DFT results

At the DFT-r2SCAN level, TiNbCo4 (F-43m) (remark: doubtful) shows a net spin moment of 0.89 μ_B/atom.
As measured, VN (Fm-3m) has a density of 6.04 g/cm³ (rocksalt, X-ray density) and a = 4.1 Å (fcc). According to DFT-PBE, delta-vanadium nitride has a theoretical density of 6.166 g/cm3, an average nearest-neighbor distance of 2.060 Å, a lattice parameter along the a axis of 4.120 Å and a V-site bond length averaged over the 6 nearest neighbours of 2.060 Å.
According to DFT-PBE, a free-standing 2D crystal of tungsten disulfide (uniaxially strained in-plane by +0.8%, normal to a shortest lattice vector) has a calculated minimum direct band gap of 1.776 eV.
At the DFT (LDA) level, a free-standing 2D crystal of molybdenum ditelluride (uniaxially strained in-plane by +4.5%, normal to a shortest lattice vector) shows an E_vac − E_CBM of 4.14 eV.
According to DFT-PBE, Be3CoO4 (I-42m) has a softest optical mode frequency at q = 0 (negative if unstable) of 241.4 1/cm.
Measurements on CaF2 (Fm-3m) at ambient pressure find a band gap of 12.0 eV. At the DFT (LDA) level, calcium fluoride (Pnma) (2.5 GPa) shows a calculated band-gap energy of 7.79 eV.
According to PBE+D3(BJ), SbTaS4 (Cm) (at 4.5 GPa) has a distance from Ta to its farthest first-shell neighbor of 2.478 Å and a volumetric strain of -9.329 %.
According to rev-vdW-DF2, Al3B5N8 (C2) has an electron effective mass of 1.00 mₑ.